Simulation summary

formula & space group & system & expt. & method & remark & calculated energy gap [eV] \\
\hline
HfZrTiN3 & No. 156 & (0001) in-plane biaxial strain of +1% & - & WC & - & 0.0 \\
VZrC2 & No. 123 & lattice fixed to that of HfZrC2 & - & PBEsol & - & 0.0 \\
GaAlNP & No. 8 & (010) in-plane biaxial strain of -3% & - & GW (G0W0@PBE) & - & 1.2 \\
W3TeO12 & No. 8 & at 5 GPa & - & PBEsol & - & 1.1 \\
GeSi2N4 & No. 9 & (001) in-plane biaxial strain of -2.25% & - & GLLB-SC & - & 5.5 \\
Ni2Cu3Al & No. 6 & - & - & PBEsol & - & 0.0 \\
SrBaZr2O6 & No. 123 & -0.75% uniaxial deformation along [100] & - & PBE0@PBE & - & 5.8 \\
YScAlN3 & No. 38 & - & - & PBE & - & 0.4 \\
B4 MgO & - & lattice fixed to that of ZnO & unstrained MgO (phase not stated): band gap = 7.8 eV (bulk value, approximate) & PBE & - & 3.4 \\
K5AuO2I2 & No. 55 & at 1 GPa & - & WC & - & 2.2 \\
IrRu2Co & No. 187 & - & - & LDA & - & 0.0 \\
high-temperature LaIr2Si2 & - & +2% uniaxial deformation along [001] & unstrained LaIr2Si2 (P4/nmm): band gap = 0 eV (a metal, no gap) & r²SCAN & - & 0.0 \\
Ga4TeSe3 & No. 156 & at 4 GPa & - & HSE06@PBE & - & 0.9 \\
Sb2Te3 & - & atomically thin sheet, biaxial strain ε∥ = +1% & - & PBE & - & 0.6 \\
ZrSSe & No. 156 & - & ZrSSe (P-3m1): band gap = 1.46 eV (single crystal, n-type, approximate) & r2SCAN+rVV10 & - & 0.8 \\
NbNF & No. 65 & - & - & HSE06 & - & 0.0 \\
HfTiSe2Te2 & - & atomically thin sheet, uniaxial strain εxx = +1.5%, x ∥ shortest lattice vector & - & PBEsol & - & 0.0 \\
NiAs-type PdTe & - & - & band gap = 0 eV (a metal, no gap) & PBEsol & - & 0.0 \\
ScAlO3 & No. 146 & (0001) in-plane biaxial strain of -1.5% & - & TPSS & - & 4.7 \\
WMo3S2Se6 & No. 8 & (100) in-plane biaxial strain of -3% & - & GFN1-xTB (tight binding) & doubtful: it relaxed to a cell whose proportions differ from the given one's by over 8% & 1.2 \\
CuPt-ordered GaAlAs2 & R3m & +3.6% uniaxial strain along [0001] & - & TPSS & - & 0.8 \\
Ge3Si3N8 & No. 6 & - & - & LDA & - & 3.0 \\
MgCd5S6 & P3m1 & on the lattice of MgCd5Se6 & - & r²SCAN & - & 1.5 \\
Li2CuAlAs2 & R3m & at 10 GPa & - & LDA & - & 0.0 \\